When ordered Zr0.75Ti0.25Li (space group I4mm) is calculated with PW91, the V/N is 20.8 A^3/atom.
When stannic oxide (space group R32) is calculated with DFT (PBE), the V/N is 26.8 A^3/atom. In the lab, SnO2 (P42/mnm) shows a volume of 11.97 Å³/atom (diffraction).
When indium metal (space group Im-3m) is calculated with PET-OMAD-S (machine-learned potential), the V/N is 25.8 A^3/atom. As measured, In (I4/mmm) has a volume of 26.02 Å³/atom (diffraction).
When zirconium mononitride (space group P6_3/mmc) is calculated with DFT (PBEsol), the V/N is 12.3 A^3/atom. Experiment gives ZrN (Fm-3m) a volume of 11.99 Å³/atom (diffraction).
We ran DFT (PBE) on zinc-blende aluminium antimonide and found that its V/N is 30.2 A^3/atom. When AlSb (F-43m) is measured, the volume is 28.86 Å³/atom (diffraction).
We ran DFT (PBEsol) on Pd2LaSb2 (space group P4/nmm) and found that its V/N is 22.3 A^3/atom.
When InScSiGeO7 (space group P1) is calculated with MACE-MPA-0 (machine-learned potential), the V/N is 12.7 A^3/atom.
When Hf2ZrW3N6 (space group P-6) is calculated with DFT (PBEsol), the V/N is 11.5 A^3/atom.
We ran DFT (PBEsol) on RuMo (space group P-6m2) and found that its V/N is 14.3 A^3/atom.
When Co5Ru (space group P2/m) is calculated with PET-OMat-S (machine-learned potential), the V/N is 11.4 A^3/atom.
When In6Se5S (space group Cm) is calculated with PET-OMat-S+D3(BJ) (machine-learned potential), the V/N is 28.8 A^3/atom.
When Hf4AgZnAlGa5 (space group P-1) is calculated with DFT (PBEsol), the V/N is 16.7 A^3/atom.
When Hf4N3 (space group I4/mmm) is calculated with DFT (PBE), the V/N is 13.4 A^3/atom.
When SnSi2CGe2 (space group Imm2) is calculated with PET-MAD-S 1.6 (machine-learned potential), the V/N is 19.0 A^3/atom.
We ran DFT (PBEsol) on ordered Sc0.8In0.2N (space group C2/m) and found that its V/N is 11.5 A^3/atom.
When ordered PbZr0.5Ti0.5O3 (space group Amm2) is calculated with MACE-MPA-0+D3(BJ) (machine-learned potential), the V/N is 13.9 A^3/atom.
We ran r2SCAN+rVV10 on ordered TiSn0.5Si1.5O6 (space group P1) and found that its V/N is 14.5 A^3/atom.
When ordered Al0.25Ga0.75N (space group Pm-3m) is calculated with DFT (r2SCAN), the V/N is 9.2 A^3/atom.
We ran rev-vdW-DF2 on ordered Sr0.5Ca0.5Br0.5Cl1.5 (space group R3m) and found that its V/N is 28.2 A^3/atom.
We ran DFT (r2SCAN) on ordered GaP0.4As0.6 (space group Imm2) and found that its V/N is 21.7 A^3/atom.
When zinc-blende ZnS (space group F-43m) is calculated with DFT (PBE), the V/N is 20.1 A^3/atom. When it is measured, the volume is 19.09 Å³/atom (diffraction).
We ran SevenNet-0 (machine-learned potential) on NbTa2Si6 (space group C222) and found that its V/N is 14.7 A^3/atom.
When ordered GeS0.5Te0.5 (space group Cm) is calculated with PET-MAD-S 1.6 (machine-learned potential) (remark: doubtful: it relaxed to a cell whose proportions differ from the given one's by over 8%), the V/N is 24.9 A^3/atom.
When Hf2CoNiPt2Si4 (space group Cm) is calculated with DFT (PBEsol), the V/N is 14.4 A^3/atom.
When D0a AlCu3 is calculated with DFT (PBE), the V/N is 12.5 A^3/atom.
We ran DFT (PBEsol) on ordered Ga0.8Al0.2P (space group R3m) and found that its V/N is 20.2 A^3/atom.
We ran MACE-MPA-0+D3(BJ) (machine-learned potential) on InGaO3 (space group R-3) and found that its V/N is 11.3 A^3/atom. Experiment gives InGaO3 (P63/mmc) a volume of 11.42 Å³/atom (diffraction).
We ran DFT (PBEsol) on rock-salt lithium chloride and found that its V/N is 16.3 A^3/atom. As measured, it has a volume of 17.00 Å³/atom (diffraction).
We ran DFT (r2SCAN) on body-centered cubic metallic lead and found that its V/N is 31.2 A^3/atom. In experiments on Pb (Fm-3m), the volume is 30.33 Å³/atom (diffraction).
When ZnSrPF (space group P4/nmm) is calculated with DFT (PBE), the V/N is 18.6 A^3/atom. Measurements on it find a volume of 18.31 Å³/atom (diffraction).
When PbBaGe2 (space group C2/m) is calculated with DFT (PBE), the V/N is 28.9 A^3/atom.
When ordered Hf0.25Zr0.25Ti0.5O2 (space group P422) is calculated with r2SCAN+rVV10, the V/N is 10.4 A^3/atom.